Calculated properties

With vdW-DF-cx, we obtain for CdCl2-type NiCl2 a bulk modulus B of 30 GPa. In experiments on NiCl2 (R-3m), the bulk modulus is 25.3 GPa.
With PBE, we obtain for the titanium tin sulfide TiSn3S8 (R-3m, no. 166) an electron effective mass m* of 0.63 mₑ.
With MACE-MPA-0 (machine-learned potential), we obtain for the rhenium oxide ReO3 (P6_322, no. 182) a V/N of 12 Å3/atom. In experiments on ReO3 (Pm-3m), the volume is 13.02 Å³/atom (diffraction).
With PBE, we obtain for tau-boride Ti2Co21B6 a V/N of 10 Å3/atom.
Calculations on an isolated sheet of In3Ga3Se2STe3 with PBEsol yield a unit-cell edge length a of 6.890 Å, a mean NN distance of 2.578 Å and a thickness between the outermost atoms of 5.260 Å.
With revPBE, we obtain for an isolated sheet of tantalum sulfide TaS2 a density of states N(E) averaged over approximately EF ± 0.2 eV of 0.758 states/eV per atom.
With PET-OMat-S (machine-learned potential), we obtain for the niobium zirconium nitride Nb5ZrN6 (P-3m1, no. 164) a ΔEf of -1.1 eV atom⁻¹.
With bond-order (force field), we obtain for Cd2SeTe (R3m, no. 160) a Hill-averaged shear modulus GH of 17.63 GPa, a modulus of elasticity (Hill average) of 46.62 GPa, a structural energy difference relative to the P3m1 form of -0.24 meV per atom, a Poisson's ratio (Voigt–Reuss–Hill average) of 0.322, a polycrystalline longitudinal sound velocity of 3.393 km s⁻¹ and an aggregate shear-wave velocity VS of 1.737 km s⁻¹.